r²SCAN run on O3-potassium chromium disulfide, under biaxial strain of -1.2% in the (0001) plane finished: maximum atom-resolved spin moment = 3.076 μ_B, energy difference ΔE with respect to the unstrained lattice = 2.649 meV per atom, avg. in-plane stress (+ = tension) = -1.696 GPa; vs measured: unstrained KCrS2 (R-3m): ordered moment = 3.04 μB (for Cr, by neutron scattering)
GGA-PBE run on intermetallic Mn₄Al₁₁ (P-1), under biaxial strain of +2.4% in the (100) plane finished: maximum atom-resolved spin moment = 0.931 μ_B, energy difference ΔE with respect to the unstrained lattice = 12.83 meV per atom, avg. in-plane stress (+ = tension) = 5.846 GPa
GGA-PBE run on lanthanum nickel carbide (La₄Ni₁₃C₄) (Cmmm) finished: maximum atom-resolved spin moment = 0.000 μ_B
DFT-LDA run on intermetallic Ru₂Co (C2/c), with the lattice vectors of Ru₂Rh (remark: doubtful) finished: maximum atom-resolved spin moment = 0.959 μ_B
r²SCAN run on tantalum zirconium titanium oxide (TaZrTi₂O₈) (Cmm2) finished: maximum atom-resolved spin moment = 0.526 μ_B
PBEsol0 run on sodium copper oxide (Na₄CuO₃) (Cc) finished: maximum atom-resolved spin moment = 0.589 μ_B
optB88-vdW run on Ni₃SO₆ (R3), FM state finished: maximum atom-resolved spin moment = 1.599 μ_B
GGA-PBE run on intermetallic Hf₂NiZn₃ (P6₃/mmc) finished: maximum atom-resolved spin moment = 0.000 μ_B
HSEsol run on molybdenum vanadium sulfide (MoVS₄) (P-6m2), under biaxial strain of -2.4% in the (0001) plane finished: maximum atom-resolved spin moment = 0.930 μ_B
GGA-PBE run on TmVO4 (I41/amd), +2% uniaxial strain along [110], other dimensions held finished: maximum atom-resolved spin moment = 1.847 μ_B, energy difference ΔE with respect to the unstrained lattice = 2.077 meV per atom, longitudinal stress in uniaxial tension (+) or compression (−) = 2.815 GPa
r²SCAN run on CrNbO4 (I-4m2), +1% biaxial strain in the (110) plane finished: maximum atom-resolved spin moment = 2.858 μ_B, energy difference ΔE with respect to the unstrained lattice = 1.441 meV per atom, avg. in-plane stress (+ = tension) = 2.150 GPa
PBE+U run on TlCrOF₃ (P2₁) finished: maximum atom-resolved spin moment = 2.370 μ_B
HSE06+D3(BJ)-ATM run on cubic SRO (remark: doubtful) finished: maximum atom-resolved spin moment = 1.123 μ_B; vs measured: SrRuO3 (Pnma): ordered moment = 1.4 μB (for Ru, neutron powder diffraction)
GGA-PBE run on niobium zirconium chromium nitride (NbZrCrN₃) (I4mm) (remark: doubtful: differences from other cells or methods may come from unequal k-meshes, smearings or other settings) finished: maximum atom-resolved spin moment = 2.175 μ_B
GGA-PBEsol run on TiFeO3 (R3c) finished: maximum atom-resolved spin moment = 3.372 μ_B; vs measured: TiFeO3 (R-3): ordered moment = 4 μB (for Fe, approximate, neutron diffraction)
PBE+U run on NaNiF3 (Pnma) finished: maximum atom-resolved spin moment = 1.830 μ_B; vs measured: ordered moment = 2.2 μB (perovskite, for Ni, neutron diffraction)
LDA+U run on copper iron hafnium oxide (CuFeHf₂O₆) (R3) finished: maximum atom-resolved spin moment = 4.315 μ_B
WC run on lanthanum scandium iron oxide (La₂ScFeO₆) (Pm) finished: maximum atom-resolved spin moment = 3.460 μ_B
LDA+U run on NiO (nickel oxide) (R-3m) finished: maximum atom-resolved spin moment = 1.709 μ_B; vs measured: ordered moment = 2 μB (rhombohedral, for Ni, neutron diffraction)
r²SCAN run on WTa5Cr2N8 (C2/m) (remark: doubtful: the run may have ended in a false, metastable or unconverged electronic or spin state) finished: maximum atom-resolved spin moment = 0.000 μ_B
r²SCAN run on cadmium vanadium oxide (Cd₂V₃O₈) (C2/m) finished: maximum atom-resolved spin moment = 1.040 μ_B
r²SCAN run on vanadium silver oxide (V₂Ag₅O₆) (P-31m) finished: maximum atom-resolved spin moment = 1.050 μ_B
GGA-PBEsol run on barium lanthanum ruthenium oxide (Ba₂LaRuO₆) (P-1), uniaxial strain ∥ [100]: +1% finished: maximum atom-resolved spin moment = 1.948 μ_B, energy difference ΔE with respect to the unstrained lattice = 0.061 meV per atom, longitudinal stress in uniaxial tension (+) or compression (−) = 0.198 GPa; vs measured: unstrained Ba2LaRuO6 (P-1): ordered moment = 1.96 μB (powder, for Ru, neutron diffraction)
GGA-PBE run on LiVAsO₅ (Pnma), uniaxial strain ∥ [100]: -0.75% finished: maximum atom-resolved spin moment = 0.957 μ_B, energy difference ΔE with respect to the unstrained lattice = 0.182 meV per atom, longitudinal stress in uniaxial tension (+) or compression (−) = -0.397 GPa